Simulation summary

AFQMC predicts that cubic CaGeO3 perovskite has a volume of 10.4 Å³/atom. As measured, CaGeO3 (Pnma) has a volume of 10.32 Å³/atom (diffraction).
MACE-MPA-0 (machine-learned potential) predicts that K2HgBr3Cl (space group Cm) has a ΔH_f of -1.36 eV atom⁻¹.
SevenNet-l3i5 (machine-learned potential) gives CsScTe2 (space group R-3m) a lowest ω_opt(Γ) (< 0 if imaginary) of 45.49 cm-1.
PBEsol predicts that Ru2Ag (space group P-6m2, hexagonal) has an average DOS within approximately ±0.2 eV of the Fermi level of 0.813 states/eV per atom, a spin polarization ratio near the Fermi energy of -1.33 % and a largest atomic spin magnetic moment of 0.618 Bohr magnetons.
RS-DDH predicts that Bi2SO6 (space group C2/c, monoclinic) has a calculated direct gap E_g,dir of 4.755 eV.
HSE06 predicts that MgIn2Se4 (space group P-42m, tetragonal) has a lowest ω_opt(Γ) (< 0 if imaginary) of 57.69 cm-1.
PET-OMat-S (machine-learned potential) predicts that TiCoMo (space group Imma, orthorhombic) has a bulk modulus B of 187 GPa.
PBEsol gives Mg4TaNbN6 (space group Cm) a static ε_r of 10.5.
r2SCAN predicts that wurtzite-derived Mg2PN3 (uniaxial [001] strain of +0.5%) has a strain-induced change in total energy of 0.127 meV atom⁻¹ and a longitudinal stress in uniaxial tension (+) or compression (−) of 0.754 GPa.
r2SCAN gives In3Au4Sn (space group Im-3m, cubic) a volume of 21.1 Å³/atom.
LDA+U predicts that Co4P4SeS3 (space group R3, rhombohedral) has a static ε_r of 22.6.
HLE17 predicts that NaIrTe2 (space group P-3m1, trigonal) has a reciprocal of the direction-averaged inverse hole effective mass of 0.685 m0.
r2SCAN gives AgSnGaF6 (space group P312, trigonal) (-1% isotropic strain within the (11-20) plane) a strain perpendicular to the (11-20) plane of 2.013 %.
PBEsol predicts that LaCoAs (space group I41md) (on the lattice of LaRhAs) has a calculated energy band gap of 0.00 eV.
r2SCAN+SOC gives NaGaSSe (space group I212121) a ΔH_f of -1.08 eV atom⁻¹.
PBEsol predicts that NbNi2 (space group Fd-3m) has a ΔH_f of -0.21 eV atom⁻¹.